Simulation summary

SevenNet-0 (machine-learned potential) run on SnTiSe4 (Imma, #74), (110) surface, film thickness 7.8 Å finished: surface energy = 0.17 J/m²
PBE run on SiRu (P4/mmm), Pt substituting for Ru, under -0.8% of biaxial strain in the (001) plane, 1 in 16 (remark: doubtful) finished: density of states within about 0.4 eV of the Fermi level = 0.264 states/eV per atom
PBE run on Bi2InSbTe6, neutral Te vacancy (next to 2 Bi and 1 In) in a sheet, 20-atom cell, from the pure elements finished: defect formation energy = 1.14 eV
PBEsol run on Ti3HfC3N (R3m, #160), point defect W_Ti (site 2 of 3), 1 in every 12 substituted finished: lattice constant a = 3.091 Å, lattice constant c = 30.00 Å, mean distance from the doped site to its 6 nearest neighbours = 2.165 Å, change in volume per atom = -0.065 %
PBE+D3(BJ) run on TiZrHfSe6 (R3, #146), sheet, layer count 2 finished: mean distance to the nearest neighbour = 2.597 Å, height between the outermost atoms = 9.177 Å, mean spacing of the layers = 6.014 Å
r²SCAN+rVV10 run on rock-salt SnSe (Fm-3m), (110) surface, 14.7 Å film finished: work function = 4.24 eV [experiment: SnSe (Pnma): work function = 3.9 eV]
PBEsol run on ZnPtSc2, (110) film, thickness of about 9 Å, with substitution of the outermost Sc by Lu finished: density of states within about 0.2 eV of the Fermi level = 0.646 states/eV per atom
PBE run on CdZnSe2 (P3m1), (11-20) surface, 12.4 Å film (remark: doubtful: it includes the strain energy of another functional's geometry) finished: surface energy = 0.26 J/m²
PBE+D3(BJ) run on Ga2In2Se3Te (P3m1, #156), point defect Ge_Ga (site 1 of 2), with 25% germanium and -3% equibiaxial strain parallel to (0001) in the ordered crystal's frame finished: lattice constant a = 3.849 Å, lattice constant c = 16.73 Å, mean distance from the doped site to its 4 nearest neighbours = 2.745 Å, change in volume per atom = -0.397 %
HSE06@PBE run on CdNa2SiO4 (C222_1, #20), point defect Ge_Si, 1 in every 4 substituted finished: computed widest gap near the Fermi level = 3.982 eV, computed gap between filled and empty levels = 3.982 eV
HSE06 run on CdAl2O4 (I41/amd), In substituting for Cd, 1 in 4 finished: computed widest gap near the Fermi level = 3.478 eV, computed gap between filled and empty levels = 0.000 eV
PBEsol run on delta3-molybdenum mononitride, neutral point defect O_i, 32 atoms/cell finished: density of states within about 0.4 eV of the Fermi level = 0.422 states/eV per atom
PBEsol run on TiCo (Pm-3m, #221), (110) surface, film thickness 8.3 Å (remark: doubtful) finished: work function = 4.15 eV
r2SCAN run on HgY (Pm-3m, #221), neutral point defect V_Y, 32 atoms/cell finished: density of states within about 0.4 eV of the Fermi level = 0.757 states/eV per atom
SevenNet-l3i5+D3(BJ) (machine-learned potential) run on B3 aluminium phosphide, (110) surface, film thickness 9.7 Å finished: surface energy = 1.14 J/m²
PBE run on MnCu5 (P2/m), (001) surface, 19.0 Å film finished: mean distance to the nearest neighbour = 2.574 Å, distance between the film's outermost nuclei = 16.97 Å, shortest distance between two atoms = 2.562 Å
PBE run on ordered Ga0.25Al0.75As (Pm, #6), neutral point defect O_i, 32-atom supercell, referenced to the pure elements finished: defect formation energy = -1.57 eV
rigid-ion Morse (force field) run on ZrSn2GeO8 (I-4) finished: highest zone-centre vibration of the computed cell = 876.9 cm⁻¹
PBE run on PtCo3Si4 (R3, #146) finished: volume = 11.8 Å³ per atom
PBE run on cobalt (Fm-3m, #225), (110) surface, film thickness 6.1 Å (remark: doubtful: it includes the strain energy of another functional's geometry) finished: surface energy = 2.48 J/m² [experiment: Co (Fm-3m): mean surface energy = 2.282 J/m² (high temperature, near melting point)]
r2SCAN run on Li3AlH6 (R-3) finished: lattice constant a = 7.960 Å, lattice constant c = 9.373 Å [experiment: a = 8.071, c = 9.513 Å (rhombohedral, powder, hexagonal setting, quoted experimental data)]
LDA run on β-gallium(II) sulfide (P6_3/mmc, #194), sheet, layer count 2 finished: cleavage energy = 0.17 J/m²
r2SCAN run on titanium monosilicide (Fm-3m, #225), (110) surface, film thickness 9.0 Å finished: density of states within about 0.2 eV of the Fermi level = 0.596 states/eV per atom
r2SCAN run on L12 Pt3Ni finished: net moment = 0.39 μB per atom